Calculated properties

compound  symmetry  system  measured  method  result
B1 NaCl  -  -  a = 5.63 Å (X-ray diffraction)  r2SCAN  cell length a 5.585 Å
TiSi  Cmmm  -  TiSi (Pnma): density = 4.21 g/cm³ (X-ray)  PBEsol  cell length a 3.619 Å; lattice constant b 4.135 Å; lattice parameter c 3.787 Å; theoretical density 4.452 g cm⁻³; ⟨d_NN⟩ 2.619 Å; minimum distance between any two atoms 2.619 Å
Cu3AsSe4  I-42m  Sb substituting for As, 1 in 4  -  PBEsol  cell length a 5.561 Å; lattice parameter c 11.04 Å; average distance from the dopant site to its 4 nearest neighbors 2.604 Å; change in cell volume per atom 1.350 %
PtTe  R-3m  -  a = 3.958, c = 19.819 Å (295 K, powder X-ray diffraction)  PBE  cell length a 4.029 Å; lattice parameter c 20.37 Å
HfPtS2Se2  Pm  -  -  rev-vdW-DF2  cell length a 5.924 Å; lattice constant b 3.663 Å; lattice parameter c 5.977 Å
TlSe  I4/mcm  As_Se, substituted fraction x = 1/16  -  LDA  cell length a 7.765 Å; lattice parameter c 6.885 Å; average distance from the dopant site to its 2 nearest neighbors 2.673 Å; change in cell volume per atom -1.660 %
BeAlB  -  (110) film, about 9 Å thick  -  PBEsol  cell length a 3.494 Å; lattice constant b 4.942 Å; ⟨d_NN⟩ 2.104 Å; distance between the outermost atomic planes 7.150 Å
TiWGe2Si2  F222  V substituting for Ti, 16.7% V  -  PBEsol  cell length a 4.718 Å; lattice constant b 8.367 Å; lattice parameter c 8.669 Å; average distance from the dopant site to its 14 nearest neighbors 2.832 Å; change in cell volume per atom -0.476 %
ZrTi2N2O  I4mm  -  -  PBEsol  cell length a 3.092 Å; lattice parameter c 12.95 Å; theoretical density 6.198 g cm⁻³; ⟨d_NN⟩ 2.102 Å; minimum distance between any two atoms 2.004 Å
NaS  Cmcm  biaxially strained by +1.5% in the (11-20) plane  -  PBEsol  cell length a 4.417 Å; lattice constant b 7.834 Å; lattice parameter c 10.19 Å
RuCuAl4  R-3m  -  -  r2SCAN  cell length a 4.081 Å; lattice parameter c 20.30 Å
galena (PbS)  Fm-3m  -  a = 5.94 Å (300 K), density = 7.6 g/cm³ (rock salt, 300 K)  PBEsol  cell length a 5.900 Å; theoretical density 7.737 g cm⁻³; ⟨d_NN⟩ 2.950 Å; average distance from Pb to its 6 nearest neighbors 2.950 Å
Ba3Al3SiGe2  R32  As_Si, substituted fraction x = 1/4  -  PBE  cell length a 7.552 Å; lattice parameter c 15.52 Å; average distance from the dopant site to its 3 nearest neighbors 2.563 Å; change in cell volume per atom -0.035 %
MoAl12  Im-3  -  a = 7.573 Å (body-centred cubic), density = 3.28 g/cm³ (pycnometric)  PBE  cell length a 7.584 Å; theoretical density 3.196 g cm⁻³; ⟨d_NN⟩ 2.733 Å; minimum distance between any two atoms 2.733 Å
TiTa2NbC4  Cmmm  B_C (next to 1 Nb, 4 Ta and 1 Ti), 12.5% B doping  -  r2SCAN  cell length a 6.306 Å; lattice constant b 8.900 Å; lattice parameter c 3.153 Å; average distance from the dopant site to its 6 nearest neighbors 2.238 Å; change in cell volume per atom 1.098 %
ordered Ge0.625Si0.375  P3m1  -  -  PBEsol  cell length a 3.944 Å; lattice parameter c 12.93 Å
ordered Mg0.5Zn0.5O  P-4m2  biaxially strained by +2% in the (001) plane  -  PBE  cell length a 3.350 Å; lattice parameter c 4.406 Å
Al3P2As  Imm2  -  -  LDA  cell length a 3.895 Å; lattice constant b 11.69 Å; lattice parameter c 5.508 Å
Cu3Sn  -  (0001)-cut slab, approximately 9 Å thick  -  PBE  cell length a 5.600 Å; ⟨d_NN⟩ 2.642 Å; distance between the outermost atomic planes 6.838 Å
NaAlSi  P4/nmm  -  a = 4.125, c = 7.368 Å (tetragonal anti-PbFCl type, single crystal, single-crystal X-ray diffraction)  r2SCAN  cell length a 4.109 Å; lattice parameter c 7.315 Å
BiSbTe3  -  two-dimensional (2D) nanosheet  -  PBEsol  cell length a 4.292 Å; lattice constant b 23.82 Å; distance between the outermost atomic planes 3.878 Å
hexagonal close-packed Ti  -  Mo_Ti, 1-in-36 doping, with +1.6% equibiaxial strain parallel to (0001)  -  PBEsol  cell length a 2.943 Å; lattice parameter c 4.526 Å; average distance from the dopant site to its 12 nearest neighbors 2.871 Å; change in cell volume per atom -0.184 %
CdAs  Pbca  -  a = 5.993, b = 7.819, c = 8.011 Å (powder, X-ray diffraction, on the paper's own axes), density = 6.63 g/cm³ (orthorhombic)  PBEsol  cell length a 5.949 Å; lattice constant b 7.796 Å; lattice parameter c 8.005 Å; theoretical density 6.703 g cm⁻³; ⟨d_NN⟩ 2.541 Å; minimum distance between any two atoms 2.457 Å
zinc-blende SiC  -  B_C, substituted fraction x = 1/27  -  PBEsol  cell length a 4.371 Å; average distance from the dopant site to its 4 nearest neighbors 1.938 Å; change in cell volume per atom 0.833 %